Calculated properties

Crystal & Symmetry & Case & experiment & Theory & Remark & Result \\
\hline
hexagonal BeIn$_2$P$_2$S & P$\bar{6}$m2 & - & - & r2SCAN & - & density 4.046 g/cm³; nearest-neighbor distance averaged over all atoms 2.339 Å; unit-cell parameter a 4.029 Å; cell length c 9.711 Å; mean In-site bond distance (CN = 6) 2.748 Å \\
rhombohedral InCu$_3$O$_2$ & R$\bar{3}$m & +2.4% biaxial strain in the (0001) plane & - & PBEsol & - & unit-cell parameter a 5.872 Å; cell length c 9.429 Å; density 5.971 g/cm³; nearest-neighbor distance averaged over all atoms 1.933 Å; shortest center-to-vertex distance in the In coordination polyhedron 2.460 Å; longest center-to-vertex distance in the In coordination polyhedron 2.460 Å \\
hexagonal ordered Mg$_{0.5}$Zn$_{0.5}$O & P$\bar{6}$m2 & - & - & MACE-MPA-0+D3(BJ) (machine-learned potential) & - & mean atomic volume 11.3 A^3/atom \\
monoclinic Ga$_3$AlNAs$_3$ & Cm & - & - & AM05 & - & mean atomic volume 19.7 A^3/atom \\
siderite (FeCO3) & R-3c & - & ordered moment = 5 μB (calcite type, for Fe, neutron diffraction) & PBEsol & - & near-Fermi-level density of states (DOS, window half-width ≈ 0.2 eV) 0.931 states/eV per atom; spin polarization near the Fermi level -100 %; largest atomic spin magnetic moment 3.392 Bohr magnetons \\
rhombohedral Ba$_2$N (dibarium nitride) & R$\bar{3}$m & - & volume = 35.03 Å³/atom (293 K, diffraction) & PBEsol & - & mean atomic volume 33.6 A^3/atom \\
monoclinic Cs$_2$Na$_2$Sb$_2$O$_5$ & Cm & - & - & PBE & - & mean atomic volume 25.9 A^3/atom \\
tetragonal Mo$_2$P (dimolybdenum phosphide) & I4$_1$/amd & - & - & PBE & - & mean atomic volume 15.6 A^3/atom \\
monoclinic ordered Sn$_{0.625}$Ge$_{0.375}$ & Cm & - & - & PBEsol & - & formation enthalpy 0.05 eV/atom \\
cubic InAgO & F$\bar{4}$3m & - & - & PBEsol & - & calculated band gap 0.00 eV \\
RuIr3Sn4 & R3 & - & - & PET-OMat-S (machine-learned potential) & - & lowest ω$_{opt}$(Γ) (< 0 if imaginary) 70.21 cm-1 \\
α-silicon nitride & P31c & - & - & r2SCAN & - & m$_h$* (harmonic average over directions) 1.390 m0 \\
trigonal SnMoS$_3$Se & P3m1 & - & - & LAK & doubtful: it includes the strain energy of another functional's geometry & formation enthalpy -0.41 eV/atom \\
rhombohedral Ti$_2$PtNiSn$_2$ & R3m & on the lattice of Zr2PtNiSn2 & - & GW (G0W0@PBEsol) & - & calculated band gap 0.72 eV \\
trigonal Cu$_2$InScO$_4$ & P$\bar{3}$m1 & - & - & PBE+U+D3(BJ) & - & bulk modulus K 129 GPa \\
orthorhombic Ag$_3$Cu$_3$SnSb & Pmm2 & at 16 GPa & - & revTPSS & - & near-Fermi-level density of states (DOS, window half-width ≈ 0.2 eV) 0.206 states/eV per atom \\
tetragonal PtNiGeSi & P4mm & - & - & PBEsol & - & formation enthalpy -0.41 eV/atom \\
cubic TiMoCu$_4$ & F$\bar{4}$3m & - & - & PBEsol & - & net magnetization 0.08 μ_B/atom \\
rock-salt ZrN & Fm-3m & - & formation enthalpy = -87 kcal/mol (298 K) & PBE & - & formation enthalpy -1.81 eV/atom \\
rhombohedral ordered Sn$_{0.125}$Ge$_{0.125}$Si$_{0.75}$ & R3m & - & - & AM05 & - & lowest ω$_{opt}$(Γ) (< 0 if imaginary) 81.27 cm-1 \\
delafossite PtCoO$_2$ & - & - & - & PBE & - & average v$_F$ 6.880 10⁵ m/s \\
tetragonal ordered PbS$_{0.5}$Se$_{0.5}$ & P4/mmm & - & - & PET-MAD-S 1.6 (machine-learned potential) & - & mean atomic volume 28.2 A^3/atom \\
tetragonal HgSnSeTe & P4/mmm & - & - & PET-MAD-S 1.6 (machine-learned potential) & - & C44 14.07 GPa; Hill-averaged Poisson ratio 0.312; longitudinal wave speed c$_L$ in a polycrystal 3.182 km s⁻¹; polycrystalline transverse sound velocity 1.663 km s⁻¹; θ$_D$ from the mean sound velocity 182.6 K \\
rhombohedral ordered Sn$_{0.125}$Ge$_{0.75}$Si$_{0.125}$ & R3m & +2% biaxial strain in the (11-20) plane & - & PBEsol & - & mean atomic volume 24.6 A^3/atom \\
rhombohedral ordered InSe$_{0.5}$S$_{0.5}$ & R3m & - & - & HSE06@PBE & - & calculated E$_g$^dir 1.133 eV \\
orthorhombic TiNbRu$_4$RhAl$_3$ & Amm2 & - & - & PBE & - & calculated band gap 0.00 eV \\
trigonal PdCuIn & P3m1 & - & - & SevenNet-l3i5 (machine-learned potential) & - & mean atomic volume 16.3 A^3/atom \\
rhombohedral ZnRhP$_2$ & R3m & - & - & PET-OMat-S (machine-learned potential) & - & G$_{VRH}$ 5.16 GPa; E$_{VRH}$ 15.19 GPa; C11 120.5 GPa; C12 112.4 GPa; C13 63.06 GPa; C33 101.6 GPa \\
orthorhombic NbPS & Immm & +1.5% uniaxial strain along [100], other dimensions held & - & PBEsol & - & near-Fermi-level density of states (DOS, window half-width ≈ 0.2 eV) 0.580 states/eV per atom; strain energy E$_s$ 1.964 meV per atom; uniaxial tensile stress (negative in compression) 2.937 GPa \\
rhombohedral NbMoCo$_{10}$ & R$\bar{3}$ & - & - & PBEsol & doubtful & near-Fermi-level density of states (DOS, window half-width ≈ 0.4 eV) 1.191 states/eV per atom \\
rhombohedral V$_2$Te$_3$ & R$\bar{3}$ & - & - & PBE & - & near-Fermi-level density of states (DOS, window half-width ≈ 0.2 eV) 0.994 states/eV per atom; spin polarization near the Fermi level 88.35 %; largest atomic spin magnetic moment 2.050 Bohr magnetons \\
orthorhombic ordered W$_{0.5}$Mo$_{0.5}$ & Cmmm & +1% biaxial strain in the (100) plane & - & PET-OMat-S (machine-learned potential) & - & strain energy E$_s$ 5.031 meV per atom; direction-averaged in-plane stress σ$_{ip}$ (positive for tension) 4.980 GPa \\